Calculated properties

Q: What does vdW-DF3-opt2 give for HfZr₂MoN₄ (hafnium zirconium molybdenum nitride) (P6̄m2)?
A: The density of states within about 0.2 eV of the Fermi level is 0.517 states/eV per atom.

Task: estimate the r2SCAN result for HfNbFe (Imma) (on the lattice of TaNbFe).
Answer: density of states within about 0.2 eV of the Fermi level 0.740 states/eV per atom

Q: What does LDA give for Sr₂CuI₆ (strontium copper iodide) (C2/m)?
A: The density of states within about 0.2 eV of the Fermi level is 0.760 states/eV per atom and the largest spin moment on one atom is 0.001 μB.

Task: estimate the rVV10 result for SnGe₅Si₂ (Cmm2).
Answer: density of states within about 0.2 eV of the Fermi level 0.048 states/eV per atom

Q: What does MN15-L give for SnGe3 (P-4m2) (-0.5% biaxial strain in the (001) plane)?
A: The density of states within about 0.2 eV of the Fermi level is 0.015 states/eV per atom.

Q: What does LDA give for ZrTiCu₂Si₄ (zirconium titanium copper silicide) (P4mm)?
A: The density of states within about 0.2 eV of the Fermi level is 0.442 states/eV per atom.

Task: estimate the LDA result for Sc₃GaO (scandium gallium oxide) (P6₃/mmc) (remark: doubtful: the average over energy may be far from the value at the Fermi level itself, and can even change the other way).
Answer: density of states within about 0.2 eV of the Fermi level 0.985 states/eV per atom

Task: estimate the PBEsol result for the Mg-Sr-Rh compound MgSrRh₄ (F4̄3m).
Answer: density of states within about 0.2 eV of the Fermi level 1.122 states/eV per atom, shear modulus (Hill average) 38.95 GPa, Young's modulus (Hill average) 107.2 GPa, elastic constant C11 176.5 GPa, elastic constant C12 127.1 GPa and elastic constant C44 52.89 GPa

Q: What does BEEF-vdW give for VP₂ (vanadium phosphide) (C2/m) (uniaxial [001] strain of +1.6%)?
A: The density of states within about 0.2 eV of the Fermi level is 0.184 states/eV per atom, the energy relative to the unstrained cell is 3.240 meV/atom and the uniaxial stress, positive in tension is 4.731 GPa.

Experimentally, unstrained NaNiO2 (monoclinic Jahn-Teller distorted layered structure, C2/m) has an ordered moment of 1 μB (powder, for Ni, neutron diffraction).
Task: estimate the vdW-DF-C09 result for NaNiO₂ (sodium nickel oxide) (P2₁/c) (+3% shear deformation between [100] and [010]).
Answer: density of states within about 0.2 eV of the Fermi level 0.221 states/eV per atom, spin polarisation near the Fermi level 92.34 % and largest spin moment on one atom 0.711 μB

Task: estimate the r2SCAN+D3(BJ)-ATM result for the Ba-Au-Zn compound Ba₂Au₂Zn (Immm).
Answer: density of states within about 0.2 eV of the Fermi level 0.457 states/eV per atom

Q: What does MN15-L give for the Ta-Al compound TaAl (Immm)?
A: The density of states within about 0.2 eV of the Fermi level is 0.584 states/eV per atom and the mean Fermi velocity is 5.219 10⁵ m/s.